Calculated properties

Q: What does PBE+D3(BJ) give for a sheet of Sn2S3Se [Pmc21] (2 layers)?
A: The mean distance to the nearest neighbour is 2.604 Å, the height between the outermost atoms is 9.056 Å and the mean spacing of the layers is 5.944 Å.

Q: What does PBE+D3(BJ) give for the In$_{2}$GaSbAs$_{2}$(11$\bar{2}$0) surface [P3m1, #156] (6.6 Å slab) (remark: doubtful: it includes the strain energy of another functional's geometry)?
A: The surface energy is 0.66 J/m².

Task: estimate the HSE06@PBE result for an isolated sheet of alpha-germanium selenide [Pnma, #62] (3 ML).
Answer: electron affinity 3.43 eV
Measurements on GeSe (Pnma) find an electron affinity of 4.27 eV (ionisation energy less the band gap).

Task: estimate the DFT-PBEsol result for Ge substituting for In in zinc-blende InP [F-43m] (1 in 27).
Answer: computed widest gap near the Fermi level 0.309 eV and computed gap between filled and empty levels 0.000 eV
Experimentally, undoped InP (sphalerite, F-43m) has a band gap of 1.3 eV.